PdAgZn₂ (space group No. 123), iron dopant on a palladium site (Fe_Pd), 1 in 8
functional: DFT (PBEsol)
lattice constant a: 2.844 Å
lattice constant c: 7.117 Å
mean distance from the doped site to its 12 nearest neighbours: 2.656 Å
change in volume per atom: -0.379 %

Ru₂O₅ (space group No. 15), sulfur dopant on an oxygen site (S_O) (site 2 of 3), 1 in 20
functional: DFT (r2SCAN)
lattice constant a: 12.12 Å
lattice constant b: 4.719 Å
lattice constant c: 5.368 Å
mean distance from the doped site to its 2 nearest neighbours: 1.897 Å
change in volume per atom: 2.741 %

Ti₂Pd₂InSb (space group No. 43), cadmium dopant on an indium site (Cd_In), 1 in 4
functional: DFT (r2SCAN)
lattice constant a: 8.725 Å
lattice constant b: 8.701 Å
lattice constant c: 12.41 Å
mean distance from the doped site to its 10 nearest neighbours: 2.923 Å
change in volume per atom: 0.053 %

stishovite (SiO2) (space group P42/mnm), Na substituting for Si, 6.25% Na
functional: DFT (r2SCAN)
lattice constant a: 4.226 Å
lattice constant c: 2.698 Å
mean distance from the doped site to its 6 nearest neighbours: 2.032 Å
change in volume per atom: 3.034 %

CaGeO₃ wollastonite (space group No. 2), cadmium dopant on a germanium site (Cd_Ge) (site 2 of 3), 1 in 6
functional: DFT (r2SCAN)
lattice constant a: 7.352 Å
lattice constant b: 7.700 Å
lattice constant c: 8.042 Å
mean distance from the doped site to its 4 nearest neighbours: 2.135 Å
change in volume per atom: 0.947 %

CuCNS (space group P63mc)
functional: hybrid DFT (HSE06)
lattice constant a: 3.892 Å
lattice constant c: 10.95 Å
experiment: a = 3.85, c = 10.938 Å

Li2LaYTe4 (space group P2/m)
functional: DFT (r2SCAN)
lattice constant a: 7.550 Å
lattice constant b: 4.456 Å
lattice constant c: 7.726 Å

GeSi₇ (space group No. 8)
functional: DFT (r2SCAN)
lattice constant a: 12.81 Å
lattice constant b: 3.866 Å
lattice constant c: 6.691 Å
β of the conventional cell: 100.0 °

UPS (space group P4/nmm)
functional: DFT (PBEsol)
lattice constant a: 3.713 Å
lattice constant c: 7.767 Å
experiment: a = 3.813, c = 7.981 Å (ZrSiS type)

TiNb₂Mo₃ (space group No. 123)
functional: DFT (r2SCAN)
lattice constant a: 3.202 Å
lattice constant c: 9.575 Å
density: 8.822 g/cm³
mean distance to the nearest neighbour: 2.766 Å
shortest distance between two atoms: 2.762 Å

Ca₇CuPt₂O₁₂ (space group No. 5), nitrogen dopant on an oxygen site (N_O) (site 3 of 6), 1 in 24
functional: DFT (r2SCAN)
lattice constant a: 9.127 Å
lattice constant b: 9.293 Å
lattice constant c: 6.524 Å
mean distance from the doped site to its nearest neighbour: 1.945 Å
change in volume per atom: 0.176 %

Al₃B₂P₄As (space group No. 8), silicon dopant on an aluminum site (Si_Al) (next to 1 As and 3 P), 1 in 21
functional: DFT (r2SCAN)
lattice constant a: 12.19 Å
lattice constant b: 3.587 Å
lattice constant c: 8.897 Å
mean distance from the doped site to its 4 nearest neighbours: 2.294 Å
change in volume per atom: -0.443 %

Fe₅B₂Si (space group No. 140), silver dopant on a silicon site (Ag_Si), 1 in 4
functional: DFT (r2SCAN)
lattice constant a: 5.588 Å
lattice constant c: 10.38 Å
mean distance from the doped site to its 10 nearest neighbours: 2.509 Å
change in volume per atom: 2.852 %

ZrAu (space group No. 129)
functional: DFT (r2SCAN)
lattice constant a: 3.543 Å
lattice constant c: 6.349 Å
density: 12.01 g/cm³
mean distance to the nearest neighbour: 2.872 Å
shortest distance between two atoms: 2.872 Å

NbPt₁₂Zn₃ (space group No. 123), cobalt dopant on a platinum site (Co_Pt) (site 2 of 5), 1 in 24
functional: DFT (r2SCAN)
lattice constant a: 3.930 Å
lattice constant c: 15.44 Å
mean distance from the doped site to its 12 nearest neighbours: 2.718 Å
change in volume per atom: -0.528 %

AgAlSnSe4 (space group Imma)
functional: DFT (r2SCAN)
lattice constant a: 7.697 Å
lattice constant b: 7.958 Å
lattice constant c: 11.02 Å

WMo₂Se₂Te₄ (space group No. 187)
functional: r2SCAN+rVV10
lattice constant a: 3.451 Å
lattice constant c: 21.53 Å

Au₃Cu₃Ga (space group No. 176)
functional: DFT (r2SCAN)
lattice constant a: 7.252 Å
lattice constant c: 4.528 Å
density: 13.71 g/cm³
mean distance to the nearest neighbour: 2.575 Å
shortest distance between two atoms: 2.560 Å

Sn5Te6 (space group C2/m)
functional: DFT (r2SCAN)
lattice constant a: 7.599 Å
lattice constant b: 13.29 Å
lattice constant c: 7.669 Å

CdIrRhAl (space group F-43m)
functional: DFT (r2SCAN)
lattice constant a: 6.211 Å
density: 12.04 g/cm³
mean distance to the nearest neighbour: 2.690 Å
mean distance from Cd to its 8 nearest neighbours: 2.690 Å

CuInW₂O₈ (space group No. 3)
functional: hybrid DFT (HSE06)
lattice constant a: 4.865 Å
lattice constant b: 5.859 Å
lattice constant c: 4.981 Å

Hf6TiN7 (space group I4/mmm), Zr substituting for Hf (site 1 of 3), 16.7% Zr
functional: DFT (r2SCAN)
lattice constant a: 3.183 Å
mean distance from the doped site to its 6 nearest neighbours: 2.256 Å
change in volume per atom: 0.599 %

SnSi₄C₅ (space group No. 160)
functional: DFT (r2SCAN)
lattice constant a: 3.175 Å
lattice constant c: 39.22 Å

CdI2-type HfTe₂
functional: r2SCAN+D3(BJ)
lattice constant a: 3.968 Å
lattice constant c: 6.755 Å
density: 7.817 g/cm³
mean distance to the nearest neighbour: 2.878 Å
mean spacing of the layers: 6.755 Å
experiment: a = 3.951, c = 6.658 Å

beta-MoGe2 (space group I4/mmm)
functional: DFT (PBEsol)
lattice constant a: 3.297 Å
lattice constant c: 8.187 Å
experiment: a = 3.313, c = 8.195 Å (β, X-ray diffraction)

SrLa₂ZrO₆ (space group No. 146), titanium dopant on a zirconium site (Ti_Zr), 1 in 4
functional: hybrid DFT (HSE06)
lattice constant a: 5.980 Å
lattice constant c: 15.22 Å
mean distance from the doped site to its 6 nearest neighbours: 2.010 Å
change in volume per atom: -1.670 %

BaLaZn₂Si₂ (space group No. 164)
functional: DFT (r2SCAN)
lattice constant a: 4.271 Å
lattice constant c: 9.346 Å

Ta₂Co (space group No. 140), hafnium dopant on a tantalum site (Hf_Ta), 1 in 16
functional: DFT (r2SCAN)
lattice constant a: 6.090 Å
lattice constant c: 4.987 Å
mean distance from the doped site to its 15 nearest neighbours: 2.994 Å
change in volume per atom: 0.785 %

FeGa₃ (space group No. 136), gold dopant on a gallium site (Au_Ga) (2-fold site), 4.17% Au
functional: DFT (r2SCAN)
remark: doubtful
lattice constant a: 6.233 Å
lattice constant c: 6.500 Å
mean distance from the doped site to its 2 nearest neighbours: 2.568 Å
change in volume per atom: 1.601 %

BiAs3Se6 (space group P21/m)
functional: DFT (r2SCAN)
lattice constant a: 11.76 Å
lattice constant b: 3.855 Å
lattice constant c: 12.48 Å

CaSn₂S₅ (space group No. 59)
functional: r2SCAN+D3(BJ)
lattice constant a: 3.813 Å
lattice constant b: 17.39 Å
lattice constant c: 6.461 Å

ScNiZnAl (space group No. 44)
functional: DFT (r2SCAN)
lattice constant a: 4.361 Å
lattice constant b: 4.363 Å
lattice constant c: 6.147 Å
density: 5.564 g/cm³
mean distance to the nearest neighbour: 2.667 Å
mean distance from Zn to its 8 nearest neighbours: 2.668 Å